DFT results

1. ScAlO3 perovskite (Pnma): r2SCAN, Reuss's bound at 300 K bulk modulus 216 GPa; vs expt.: bulk modulus = 218 GPa (isothermal equation of state from diffraction to 5.2 GPa)
2. hcp technetium (P63/mmc): PBE0 bulk modulus 345 GPa; vs expt.: bulk modulus = 278 GPa (hcp, polycrystal, 298 K)
3. NaMgF3 (Pnma): r2SCAN0 bulk modulus 81 GPa; vs expt.: bulk modulus = 75.6 GPa (single crystal, Brillouin scattering)
4. rhombohedral antimony telluride: SCAN bulk modulus 16 GPa; vs expt.: bulk modulus = 40 GPa (equation of state with B' = 4.0)